Within PBE0@PBE, ordered Ge₁.₅Si₁.₅N₄ (C2, #5) (+4.5% biaxial strain in the (100) plane) is found to have a calculated E_gap of 4.74 eV.

InAlO₃ (R3m, #160) was studied in PBE+D3(BJ), where its formation energy equals -2.34 eV atom⁻¹.

Within DFT (PBEsol), NaBiSeTe (P3m1, #156) is found to have a formation energy of -0.40 eV atom⁻¹.

Ti₄NbN₅ (R3̄m, #166) (+0.75% uniaxial strain along [11-20]) was studied in DFT (PBE), where its c equals 37.25 Å, its mass density equals 5.968 g/cm^3, its average nearest-neighbor distance equals 2.129 Å, its shortest bond length from Ti to its first coordination sphere equals 2.113 Å, its longest Ti–X distance (X = first-shell neighbor) equals 2.138 Å and its ⟨ε⊥⟩ equals -0.191 %.

HgCu₇S₆Te₂ (P3m1, #156) was studied in SevenNet-0 (machine-learned potential), where its average volume per atom equals 20.3 Å³/atom.

Within DFT (PBEsol), a sheet of PbSb₂Te₄ is found to have an average nearest-neighbor distance of 3.056 Å, an out-of-plane distance between the outermost atoms of 11.11 Å, a unit-cell edge length a of 4.306 Å and an average distance from the Pb site to its 6 nearest neighbors of 3.183 Å.

Sc2InGaO6 (P-3m1) (+0.8% biaxial strain in the (0001) plane) was studied in rev-vdW-DF2, where its direction-averaged hole mass mh (harmonic mean) equals 0.679 m_e.

Within PET-MAD-S 1.6+D3(BJ) (machine-learned potential), Cd2SeTe (R3m) is found to have an average volume per atom of 31.4 Å³/atom.

WMo₂ (C2/m, #12) (-2% biaxial strain in the (001) plane) was studied in EAM (force field), where its E_strain equals 20.76 meV/atom and its average in-plane normal stress (+ tensile, − compressive) equals -10.85 GPa.

rock-salt AlSb was studied in DFT (PBEsol), where its average volume per atom equals 23.1 Å³/atom. Experiment gives AlSb (F-43m) a volume of 28.86 Å³/atom (diffraction).

Within PBE+D3(BJ), NaGaSSe (P3m1) (on the lattice of InGaSSe) is found to have a DOS within ~0.2 eV of EF of 0.621 states/eV per atom.

HfVO4 (Cmmm) (+3% biaxial strain in the (001) plane) was studied in CHGNet 0.3.0 (machine-learned potential), where its E_strain equals 18.17 meV/atom and its average in-plane normal stress (+ tensile, − compressive) equals 7.979 GPa.

Within DFT (LDA), ordered Sn₀.₂₅Ge₀.₇₅Te (Pm, #6) (+3% biaxial strain in the (001) plane) is found to have an E_strain of 11.50 meV/atom and an average in-plane normal stress (+ tensile, − compressive) of 2.194 GPa.

Within DFT (LDA), Li₃Ti₂Ir₃B (R3m, #160) is found to have a DOS within ~0.2 eV of EF of 0.653 states/eV per atom and a largest single-site spin moment (m_max) of 0.002 μB.

ZrTi₂N₃ (P3̄m1, #164) (P3m1 order with 33% unlike pairs) was studied in DFT (PBEsol), where its average volume per atom equals 10.1 Å³/atom.

Within LAK, TaGe (F4̄3m, #216) is found to have a DOS within ~0.2 eV of EF of 0.684 states/eV per atom and a mean Fermi speed of 4.298 10⁵ m/s.

RbCl (Pm-3m) was studied in LDA (VWN), where its calculated Eg^dir equals 4.789 eV. In experiments on RbCl (NaCl type, Fm-3m), the band gap is 8.2 eV.

Within PET-OMat-S (machine-learned potential), GaSb (P6₃mc, #186) (on the lattice of InSb) is found to have a modulus of rigidity (Hill average) of 21.43 GPa, a polycrystalline Young's modulus (Hill) of 45.55 GPa, a C11 of 47.65 GPa, a C12 of 4.63 GPa, a C13 of -0.03 GPa and a C33 of 51.84 GPa. When unstrained GaSb (F-43m) is measured, the shear modulus is 34 GPa (polycrystal, 298 K) and the Young's modulus is 85 GPa (polycrystal, 298 K).

Within DFT (PBEsol), Y2AuAgSb4 (P-4m2) is found to have a formation energy of -0.70 eV atom⁻¹.

Within HSE06@PBE, a sheet of ordered Sn₀.₅Ge₀.₅S₂ is found to have a calculated Eg^dir of 1.920 eV.

A sheet of PbBr2 was studied in optB88-vdW, where its electron effective mass m* equals 0.37 m_e.

Within non-SCC DFTB (tight binding), SiO₂ (P6₃22, #182) (-1.2% biaxial strain in the (0001) plane) (remark: without LO-TO splitting) is found to have a maximum zone-center phonon frequency (no LO-TO splitting) of 1242 1/cm. Measurements on unstrained SiO2 (P42/mnm) find a highest zone-centre phonon of 966.2 cm⁻¹ (Raman).

PrTiO₂S (P4/mmm, #123) was studied in DFT (PBE) (remark: not the ground state), where its average volume per atom equals 15.2 Å³/atom.

ordered In₀.₅Ga₀.₅P (P3m1, #156) (-0.75% biaxial strain in the (10-10) plane) was studied in DFT (PBE), where its electron effective mass m* equals 0.07 m_e. As measured, In0.5Ga0.5P (alloy, F-43m) has an electron mass of 0.092 m_e (film, optically detected cyclotron resonance).